Computed values

We ran HSE06 on C17H11NdO11 (P-1) (remark: 4f levels left out) and found that its computed Eg (direct) is 4.07 eV.
We ran HSE06 on C3H7N2O4PS (P21/c) and found that its computed Eg (direct) is 4.76 eV and its computed electronic band gap Eg with SOC included is 4.76 eV.
When silver ditungstate (P-1) is calculated with HSE06, the computed Eg (direct) is 2.94 eV, the computed electronic band gap Eg with SOC included is 2.83 eV and the computed SOC-corrected minimum direct gap is 2.91 eV.
We ran HSE06 on Ge1 Mg1 O12 S3 (R3c) and found that its computed Eg (direct) is 4.86 eV and its computed electronic band gap Eg with SOC included is 4.86 eV.
We ran HSE06 on K1 O6 Se2 Y1 (Pnma) and found that its computed Eg (direct) is 5.71 eV and its computed electronic band gap Eg with SOC included is 5.70 eV.
When Cr1 Se6 Ti3 (R-3) is calculated with HSE06, the computed Eg (direct) is 0.58 eV.
We ran r2SCAN on Lu7 O12 Y1 (I212121) and found that its computed Eg (direct) is 4.12 eV.
We ran HSE06 on Ba3 O11 Te4 (P-1) and found that its computed Eg (direct) is 4.48 eV, its computed electronic band gap Eg with SOC included is 4.43 eV and its computed SOC-corrected minimum direct gap is 4.46 eV.
We ran HSE06 on La2 O4 Pd1 (P4/ncc) and found that its computed Eg (direct) is 3.26 eV and its computed electronic band gap Eg with SOC included is 3.23 eV.
When Fr3CrF6 (Fm-3m) is calculated with r2SCAN+U, the computed Eg (direct) is 4.24 eV and the computed electronic band gap Eg with SOC included is 4.22 eV.
When Ba1 K2 Mo2 O8 (R-3m) is calculated with HSE06, the computed Eg (direct) is 6.13 eV and the computed electronic band gap Eg with SOC included is 5.98 eV.
When Cs1 Cu1 Rb4 Sb2 (R-3m) is calculated with HSE06, the computed Eg (direct) is 1.84 eV, the computed electronic band gap Eg with SOC included is 1.40 eV and the computed SOC-corrected minimum direct gap is 1.70 eV.
When Mn1 O4 Ta1 (P2/c) is calculated with HSE06, the computed Eg (direct) is 2.26 eV and the computed electronic band gap Eg with SOC included is 2.26 eV.
When Bi2 Ca1 Cs2 Yb1 (P-4m2) is calculated with HSE06, the computed Eg (direct) is 1.57 eV, the computed electronic band gap Eg with SOC included is 0.99 eV and the computed SOC-corrected minimum direct gap is 1.02 eV.
We ran r2SCAN+U on Cu3 Fe4 O12 Tb1 (Im-3) (remark: 4f levels left out) and found that its computed Eg (direct) is 0.97 eV.
We ran HSE06 on Br7 Cs3 Hg2 (Cmmm) and found that its computed Eg (direct) is 1.68 eV, its computed electronic band gap Eg with SOC included is 0.66 eV and its computed SOC-corrected minimum direct gap is 1.55 eV.
When F7 Fr1 La2 (Cmmm) is calculated with HSE06, the computed Eg (direct) is 8.13 eV, the computed electronic band gap Eg with SOC included is 8.05 eV and the computed SOC-corrected minimum direct gap is 8.05 eV.
We ran HSE06 on C1 Co1 K1 O7 P1 (P-1) and found that its computed Eg (direct) is 2.55 eV.
When O6 Ra2 Ta1 Yb1 (Fm-3m) is calculated with r2SCAN, the computed Eg (direct) is 0.99 eV and the computed electronic band gap Eg with SOC included is 0.64 eV.
We ran HSE06 on P1 Rh1 Se1 (Pbca) and found that its computed Eg (direct) is 1.84 eV and its computed electronic band gap Eg with SOC included is 1.53 eV.
When Cd2 K2 Pb1 Te4 (C2/m) is calculated with HSE06, the computed Eg (direct) is 2.04 eV, the computed electronic band gap Eg with SOC included is 1.56 eV and the computed SOC-corrected minimum direct gap is 1.74 eV.
When Am1 As2 Cs2 O8 (I41/amd) is calculated with HSE06, the computed Eg (direct) is 2.01 eV.
When Np1 Rb2 Sc2 Te6 (C2/m) is calculated with HSE06, the computed Eg (direct) is 1.56 eV.
We ran HSE06 on Br6 Pu1 Ti1 (C2/m) and found that its computed Eg (direct) is 2.56 eV.
We ran HSE06 on NiB2O4 (I-42d) and found that its computed Eg (direct) is 3.32 eV.
When Sr3BiP (Pm-3m) is calculated with r2SCAN+rVV10, the computed Eg (direct) is 0.39 eV and the computed electronic band gap Eg with SOC included is 0.00 eV.
When NH4La(C2O4)(SO4)·H2O (P21/c) is calculated with HSE06, the computed Eg (direct) is 5.24 eV and the computed electronic band gap Eg with SOC included is 5.24 eV.
We ran HSE06 on Al2 B2 Ba1 O7 (R32) and found that its computed Eg (direct) is 6.42 eV and its computed electronic band gap Eg with SOC included is 6.39 eV. When it is measured, the optical gap is 6.19 eV.
We ran HSE06 on Cs1 Hg1 La1 S3 (Cmcm) and found that its computed Eg (direct) is 2.96 eV, its computed electronic band gap Eg with SOC included is 2.92 eV and its computed SOC-corrected minimum direct gap is 2.92 eV.
We ran HSE06 on Ag1 Fe1 O7 P2 (P21/c) and found that its computed Eg (direct) is 3.42 eV.
We ran HSE06 on Al1 O4 Sm1 Sr1 (I4mm) (remark: 4f levels left out) and found that its computed Eg (direct) is 5.21 eV.
When Mn2 O5 P1 (Pnma) is calculated with HSE06, the computed Eg (direct) is 2.08 eV.